Within r2SCAN meta-GGA, PtCu2Be8Zn [P-4m2] is found to have a density ρ of 6.82 g/cc, a decomposition energy (negative if stable) of 38 meV per atom, a cohesive energy per atom of 4.05 eV per atom and a density of states at the Fermi level of 0.13 per eV per atom.
Hf1 O2 S2 Zr1 [P2$_1$] was studied in HSE06 hybrid DFT, where its computed direct band gap equals 4.36 eV.
Within r2SCAN meta-GGA, a Ge1 Ni3 Pt3 Si2(10-11) slab [P-62m] (no spin) is found to have a work function of 4.9 eV.
In the lab, SiO2 (P3121) shows a volume of 12.56 Å³/atom (diffraction). Within r²SCAN+rVV10, SiO$_2$ (silica) [I222] is found to have a volume of 19 Å3/atom.
Ac4 Ba1 Ni1 S4 [Cmcm] was studied in DFT (PBEsol), where its density ρ equals 7.38 g/cc, its decomposition energy (negative if stable) equals 43 meV per atom and its density of states at the Fermi level equals 0.55 per eV per atom.
Cd1 La2 Se4 [I-42d] was studied in HSE06 hybrid DFT, where its computed energy band gap equals 2.0 eV.
Sc2W5B7 [Cmcm] was studied in r2SCAN meta-GGA, where its G-modulus equals 215 GPa and its Young's modulus (Y) equals 516 GPa.
Within RPBE, the (001) surface of IrWTe4 [Pmn21] (slab: large) is found to have an OH adsorption energy (RPBE) of 1.22 eV, an OOH adsorption energy (RPBE) of 4.45 eV and an OH adsorption energy minus OOH adsorption energy using the RPBE functional of -3.23 eV.
BaO (barium oxide) [F-43m] was studied in r2SCAN meta-GGA, where its decomposition energy (negative if stable) equals 95 meV per atom.
Bi4 Cl3 Nb3 O12 [P1] was studied in r²SCAN+D4, where its volume equals 16 Å3/atom.
B6 Cs1 N6 O6 Ti12 [P-62m] was studied in r²SCAN+rVV10, where its volume equals 11 Å3/atom.
beta-Ca2SiO4 [P21/c] (site: Ca1) was studied in r²SCAN+U, at the ground state's structure, where its predicted Ce³⁺ 5d level position below the host CBM equals 1.21 eV.
Ba4Sb2O [Pcca] was studied in DD-r²SCANH with spin-orbit coupling, where its energy by which the lowest direct gap exceeds the band gap with the DD-r2SCANH functional equals 0.00 eV.
Within DFT (PBEsol), Ca8 F48 Pa7 Te1 [Fm-3m] is found to have a density ρ of 3.57 g/cc and a decomposition energy (negative if stable) of 118 meV per atom.
As measured, Cd1 O6 Sb2 (P-31m) has a band gap of 3.48 eV (powder, diffuse reflectance). Within HSE06 hybrid DFT, Cd1 O6 Sb2 [P-31m] is found to have a computed energy band gap of 3.6 eV.
NaMg3Ga3Te8 [P-4] was studied in HSE06 hybrid DFT, where its computed direct band gap equals 2.25 eV and its computed electronic band gap E$_g$ with SOC included equals 1.97 eV.
Within r2SCAN meta-GGA, Al7 Ga1 N8 [Cm] is found to have a volume of 11 Å3/atom.
Within r²SCANh, Ag15 Cu1 N32 P16 [I-4] is found to have a formation energy of -0.2 eV per atom.
Within r2SCAN meta-GGA, CaSc2ThHfN5 [Cm] is found to have a formation energy of -1.9 eV per atom.
Within r²SCAN+rVV10, the (100) surface of Li3SbSe4 [Pna21] is found to have a γ$_{surf}$ of 0.3 J m-2.
Within r2SCAN meta-GGA, O6 Tl2 W1 [Aea2] is found to have an electronic contribution to the dielectric constant from r2SCAN of 6.32.
Ga1 Mg2 N4 P1 [Pmn2$_1$] was studied in r²SCAN+rVV10, where its formation energy equals -1.0 eV per atom.
a Fe6 Ta6 Ti1(11-20) slab [R-3m] was studied in r2SCAN meta-GGA, where its γ$_{surf}$ equals 2.8 J m-2.
Within r²SCAN+rVV10, Ag1 I5 Li4 [I-4] is found to have a formation energy of -1.1 eV per atom.